Simulation summary

Task: estimate the LDA result for ordered Hf₀.₂₅Zr₀.₇₅O₂ (C222) ((100)-plane biaxial strain: +3%).
Answer: static dielectric constant ε0 14.1

Q: What does PBE give for CO₂ (carbon dioxide) (P4₃2₁2)?
A: The static dielectric constant ε0 is 7.6.
In experiments on CO2 (Pa-3), the static permittivity is 2.12 (polycrystal, 96% dense, time-domain reflectometry).

Task: estimate the PBE result for AlGaCu₂O₄ (P3̄m1).
Answer: static dielectric constant ε0 10.1

Task: estimate the PBE result for GeTi₂O₆ (C2).
Answer: static dielectric constant ε0 7.3

Task: estimate the PBEsol result for YAgCs₂Cl₆ (Fm3̄m) ((001)-plane biaxial strain: -2%).
Answer: static dielectric constant ε0 12.6

Task: estimate the PBE result for ordered Mg₀.₅Zn₀.₅O (P4̄m2) ((001)-plane biaxial strain: -1%).
Answer: static dielectric constant ε0 7.7

Task: estimate the PBEsol result for NbPb₂ScO₆ (Amm2) ((001)-plane biaxial strain: +2%).
Answer: static dielectric constant ε0 60.8

Task: estimate the PBEsol result for CsKHCl (P4mm) (+2.4% uniaxial strain along [001]).
Answer: static dielectric constant ε0 6.4

Task: estimate the PBEsol result for ZnCdSSe (Pmm2) (at 1 gigapascals) (remark: doubtful).
Answer: static dielectric constant ε0 10.2

Task: estimate the PBE result for zinc blende aluminum phosphide (F4̄3m).
Answer: static dielectric constant ε0 10.4
Measurements on it find a static permittivity of 9.8 (compilation).

Q: What does PBEsol give for rock salt lithium chloride ((110)-plane biaxial strain: +1.5%)?
A: The static dielectric constant ε0 is 12.6.
In the lab, unstrained LiCl (Fm-3m) shows a static permittivity of 11.05 (static).

Task: estimate the PBEsol result for O3-ScNaO₂ (R3̄m) ((0001)-plane biaxial strain: +1.5%).
Answer: static dielectric constant ε0 17.6

Task: estimate the PBE result for ScAlIn2N4 (P2/m) (-1% biaxial strain in the (001) plane).
Answer: static dielectric constant ε0 46.7

Q: What does PBEsol give for Al₂InSc₃N₆ (P3m1)?
A: The static dielectric constant ε0 is 39.9.

Task: estimate the PBEsol result for O3-sodium cobalt oxide (R3̄m) (-1.5% [0001] uniaxial strain) (remark: doubtful).
Answer: static dielectric constant ε0 10.9

Task: estimate the r2SCAN+D3(BJ)-ATM result for MgZn3O4 (P3m1) (+2.4% biaxial strain in the (0001) plane).
Answer: static dielectric constant ε0 8.5

Task: estimate the PBEsol result for orthorhombic sodium tetrafluoroborate (applied [010]–[001] shear of +1.2%).
Answer: static dielectric constant ε0 4.7

Q: What does RPBE+D3 give for LiF (lithium fluoride) (under biaxial strain of +1% in the (001) plane, other dimensions fixed)?
A: The static dielectric constant ε0 is 13.9.
In the lab, unstrained LiF (Fm-3m) shows a static permittivity of 9 (298 K, dc).

Task: estimate the PBEsol result for ZrO2 (P42/nmc).
Answer: static dielectric constant ε0 50.0
Measurements on ZrO2 (P42/nmc) find a static permittivity of 26 (tetragonal, ceramic, 298 K, at 100 kHz).

Q: What does PBEsol give for MgCd₃S₂Se₂ (Cmm2) (remark: doubtful)?
A: The static dielectric constant ε0 is 9.4.

Task: estimate the PBE result for HgMgS2 (P3m1) (remark: doubtful).
Answer: static dielectric constant ε0 12.7

Q: What does PBEsol give for GaP (gallium phosphide) (R3̄m) (remark: doubtful)?
A: The static dielectric constant ε0 is 13.8.
As measured, GaP (cubic, F-43m) has a static permittivity of 11.

Q: What does PBE give for ordered ZnS₀.₅Se₀.₅ (P4̄m2) ((001)-plane biaxial strain: +1%)?
A: The static dielectric constant ε0 is 10.2.

Q: What does LDA give for Al₃P₂As (Imm2)?
A: The static dielectric constant ε0 is 10.8.